- 4H-Ag (space group P63/mmc): SCC-DFTB (tight binding) average volume per atom 19.3 Å³ per atom [measured: volume = 18.04 Å³/atom (diffraction)]
- rhombohedral Fe3PtNi4 (space group R-3m), under biaxial strain of +2.25% in the (0001) plane: GGA-PBEsol average volume per atom 11.8 Å³ per atom
- rhombohedral GaP (space group R-3m), under biaxial strain of -1% in the (11-20) plane: MACE-MPA-0+D3(BJ) (machine-learned potential) average volume per atom 19.8 Å³ per atom [measured: unstrained GaP (F-43m): volume = 20.24 Å³/atom (diffraction)]
- orthorhombic CoPdSi2 (space group Pmc21): GGA-PBE average volume per atom 13.3 Å³ per atom